DFT results

formula & symmetry & theory & formation energy from the elements [eV/atom] & experiment \\
\hline
rhombohedral UB$_2$C & R-3m & PBE & -0.39 & - \\
orthorhombic Ag$_3$PS$_4$ & Pmn2$_1$ & r²SCAN+rVV10 & -0.25 & - \\
orthorhombic CoPtRh$_2$O$_6$ & Cmmm & r²SCAN+U & -0.99 & - \\
rhombohedral CaAgCuF$_6$ & R-3 & r2SCAN & -2.40 & - \\
Fe3OsSb8 & P2/m & r2SCAN & 0.05 & - \\
cubic WCr & Pm-3m & PBE & 0.03 & - \\
cubic NaBa$_4$Sb$_3$O$_{12}$ & Im-3m & HSE06 & -2.17 & - \\
trigonal CaZr$_2$OsCu$_2$ & P-3m1 & r2SCAN & -0.17 & - \\
tetragonal K$_2$VCl$_6$ & I4/mmm & r²SCAN+U+rVV10 & -1.75 & - \\
Zr2Rh & I4/mcm & PBE & -0.56 & - \\
K2NiF6 & Fm-3m & r2SCAN & -2.50 & formation enthalpy -1963 kJ/mol (at 298 K, by solution calorimetry) \\
rhombohedral AgGa$_3$SiSe$_2$ & R3m & PBE & -0.16 & - \\
double perovskite La$_2$NiPtO$_6$ & - & r²SCAN+U & -2.46 & - \\
Rb2KFeF6 & P21/c & PBEsol & -2.60 & - \\
orthorhombic LiYZrO$_4$ & Pca2$_1$ & r2SCAN & -3.42 & - \\
tetragonal CsScS$_2$ & I-42d & HSE06 & -1.79 & - \\
tetragonal PbFeO$_2$F & P4mm & PBE & -1.52 & - \\
ScTi & P-6m2 & PBE & 0.10 & - \\
Na3BS3 & P-62c & PBE & -0.93 & - \\
monoclinic Rb$_2$Sn$_2$O$_3$ & C2/m & PBE & -1.41 & - \\
monoclinic CrICl & C2/c & r²SCAN+U & -0.96 & - \\
monoclinic Cs$_3$CoO$_3$(O$_3$) & C2/m & r²SCAN+U & -1.10 & - \\
monoclinic Rb$_3$Co$_2$O$_5$ & Cm & r²SCAN+U & -1.38 & - \\
SrP2N4 & Cm & r2SCAN & -1.04 & - \\